Simulation summary

| Crystal | Space group | Case | Method | Remark | Calculated minimum direct band gap [eV] | expt. |
|---|---|---|---|---|---|---|
| trigonal C3 Si2 Sn1 | P3m1 | - | GW (G0W0@PBE) | - | 3.152 | - |
| layered hexagonal scandium nitride | - | - | PBEsol | - | 1.055 | ScN (rock-salt, Fm-3m): smallest direct gap = 2.1 eV |
| PbSnSeTe | R3m | -2.4% biaxial strain in the (0001) plane | LDA | doubtful: the gap is so narrow that the bands may be crossed or inverted | 0.250 | - |
| hexagonal MgTe (magnesium telluride) | P63/mmc | at a pressure of 4 GPa | HSE06@PBE | - | 1.347 | MgTe (F-43m) at ambient pressure: band gap = 3.5 eV (quoted in the Experimental column of Table 1) |
| BAs (boron arsenide) | - | free-standing 2D crystal | LDA (VWN) | - | 0.743 | - |
| beta-tridymite SiO2 | P63/mmc | - | HSE06@PBE | - | 7.169 | SiO2 (P42/mnm): optical gap = 8.75 eV (single crystal, 290 K, optical absorption threshold) |
| hexagonal indium scandium oxide (InScO3) | P63/mmc | -0.5% (0001) biaxial strain | PBEsol | - | 2.442 | - |
| orthorhombic sodium tin arsenide (Na2SnAs2) | Ibam | - | PBEsol | - | 0.745 | - |
| rhombohedral perovskite cesium germanium chloride | - | biaxially strained by +1.5% in the (0001) plane, cell otherwise fixed | GW (G0W0@LDA) | - | 3.973 | - |
| tetragonal Ge1 Se4 Sn1 | I-4 | +1.5% (001) biaxial strain | HSE06@PBE | - | 2.212 | - |
| orthorhombic Ge1 O4 W1 | Pnna | - | WC | - | 1.232 | - |
| AlIn3As4 | P-43m | +1.5% shear strain between [110] and [001] | LDA | - | 0.157 | - |